DFT results

formula & symmetry & case & theory & remark & result & lab value \\
\hline
monoclinic Cd₂TeSSe₄ & C2/m & 2:2 superlattice & r2SCAN & - & formation energy -0.17 eV/atom & - \\
HfZrCdC & No. 12 & 2 + 2 superlattice & r2SCAN & - & volume 17.4 Å³/atom & - \\
CsKCAs2 & C2/m & 2 + 2 superlattice & r2SCAN & doubtful & hole mass (harmonic mean over directions) 1.124 m_e & - \\
LaCoInGaBi & Pmmm & 1 + 1 superlattice & MVS & - & density of states within about 0.4 eV of the Fermi level 0.610 states/eV per atom & - \\
CsAlBiH & No. 156 & - & LDA & - & elastic constant C33 35.90 GPa; elastic constant C44 18.87 GPa; Poisson's ratio (Hill average) 0.246; longitudinal speed of sound in a polycrystal 3.088 km/s; transverse speed of sound in a polycrystal 1.791 km/s; elastic Debye temperature 194.8 K & - \\
Sr$_{3}$Pb$_{3}$Sn$_{2}$O$_{2}$ & No. 166 & 1 + 1 superlattice & PBEsol & - & bulk modulus 52 GPa & - \\
TaTi & No. 221 & 1 + 1 superlattice & PBEsol & - & density of states within about 0.4 eV of the Fermi level 1.751 states/eV per atom & - \\
Ba2ZrNbO6 & P4/mmm & 1 + 1 superlattice & r2SCAN & - & volume 14.3 Å³/atom & - \\
MnFeIr$_{4}$Co$_{2}$ & No. 47 & 2 + 2 superlattice & PBEsol & not the ground state; doubtful & volume 12.4 Å³/atom & - \\
Ni2TeSe3S3 & P31m & 1 + 1 superlattice & r2SCAN & - & density of states within about 0.4 eV of the Fermi level 0.513 states/eV per atom & - \\
ZrTiMn$_{2}$Co$_{2}$Ga$_{2}$ & No. 115 & 1 + 1 superlattice & MACE-MPA-0 (machine-learned potential) & - & bulk modulus 139 GPa & - \\
ScNiGa & No. 74 & - & MS-PBEl & doubtful: it includes the strain energy of another functional's geometry & formation energy -0.64 eV/atom & - \\
MoNi3Cu2Pd2 & Pmm2 & 1 + 1 superlattice & HSE06 & - & calculated band gap 0.00 eV & - \\
CsZnP & P63/mmc & - & PBEsol & doubtful & static dielectric constant 14.1 & - \\
Ti6SnPb & F4132 & 2 + 2 superlattice & HSE06 & - & density of states within about 0.4 eV of the Fermi level 0.895 states/eV per atom & - \\
CaAuBi & No. 186 & - & r2SCAN & - & volume 26.3 Å³/atom & CaAuBi (F-43m): volume 26.80 Å³/atom (diffraction) \\
Rb$_{2}$InGaAs$_{2}$H$_{2}$ & No. 156 & 1 + 1 superlattice & MS0 & - & mean electron effective mass 0.08 m_e & - \\
zincblende mercury(II) selenide & No. 216 & - & SG4 & - & shear modulus (Hill average) 14.14 GPa; Young's modulus (Hill average) 38.82 GPa; elastic constant C11 60.50 GPa; elastic constant C12 45.77 GPa; elastic constant C44 21.85 GPa; Poisson's ratio (Hill average) 0.372 & shear modulus 14.8 GPa (isotropic average of measured elastic constants), C11 61 GPa (300 K), C12 44 GPa (300 K), C44 22.7 GPa (zinc blende, 292 K, ultrasound), Poisson's ratio 0.361 (isotropic average of measured elastic constants) \\
Sc6SiGeS4 & Pmmm & 1 + 1 superlattice & HSE06 & - & formation energy -1.70 eV/atom & - \\
GaAlSeS & P3m1 & - & r²SCAN+D3(BJ) & - & mean electron effective mass 0.53 m_e & - \\
Mo$_{2}$CoNi & No. 25 & - & AM05 & - & density of states within about 0.4 eV of the Fermi level 0.889 states/eV per atom & - \\
Rh$_{6}$FeIr & No. 164 & 2 + 2 superlattice & r2SCAN & - & density of states within about 0.4 eV of the Fermi level 1.114 states/eV per atom; spin polarisation near the Fermi level 12.84 %; largest spin moment on one atom 3.440 μB & - \\
Co$_{2}$Ni$_{2}$In$_{2}$BiSb & No. 6 & 1 + 1 superlattice & HSE06 & doubtful: it includes the strain energy of another functional's geometry & formation energy 0.12 eV/atom & - \\
SrCaAu2Zn2 & Pmc21 & 1 + 1 superlattice & r²SCAN+SOC & - & density of states within about 0.4 eV of the Fermi level 0.520 states/eV per atom & - \\